## GaBN₂ [P3m1], +2% biaxial strain in the (0001) plane
QSGW results
calculated minimum direct band gap: 5.543 eV

## C₆H₄S₄ [P2₁/c], at 6 GPa
HSE06+D3(BJ) results
calculated minimum direct band gap: 1.559 eV
hole effective mass mh* harmonically averaged over directions: 1.361 m0

## Mg2CdZnS4 [Cm], at 6 GPa
HSE06 results
calculated minimum direct band gap: 3.532 eV

## LaCuOSe [P4/nmm]
HSE06 results
calculated minimum direct band gap: 2.760 eV
hole effective mass mh* harmonically averaged over directions: 0.600 m0
measured: band gap 2.8 eV (ZrCuSiAs type); LaCuOSe (P4/nmm): hole mass 1.6 m_e (film, 1.7e+21 carriers per cm³, Mg-doped, degenerate, Drude analysis with Hall data, free-carrier absorption)

## Zn4SbP3Br4 [Cm]
rev-vdW-DF2 results
calculated minimum direct band gap: 0.350 eV

## CdHg3Mg4S2Se6 [Cm], +1% uniaxial strain along [010]
GW (G0W0 from r2SCAN) results
calculated minimum direct band gap: 1.069 eV

## H-type La₂Si₂O₇ [P1̄], +1.6% uniaxial strain along [010]
r²SCAN results
calculated minimum direct band gap: 5.346 eV

## HfZrSn₂S₈ [P2/m]
HSE06+D3 results
calculated minimum direct band gap: 1.686 eV

## C₅FeSe₅ [C2/c]
CAM-B3LYP results
calculated minimum direct band gap: 5.149 eV

## zircon-type ScVO4 [I41/amd], -2.4% uniaxial strain along [001]
HSE06 results
calculated minimum direct band gap: 4.345 eV
median energy of optical excitations: 8.653 eV
strain energy: 5.879 meV per atom
stress along the uniaxial loading direction (positive for tension): -6.771 GPa
measured: unstrained ScVO4 (I41/amd): optical gap 3.49 eV (77 K, lowest band of the luminescence excitation spectrum)

## Sc₂In₂GaN₅ [R3m], at 20 GPa
SCAN results
calculated minimum direct band gap: 2.857 eV

## La₃CuHfSe₇ [P6₃]
LAK results
calculated minimum direct band gap: 2.288 eV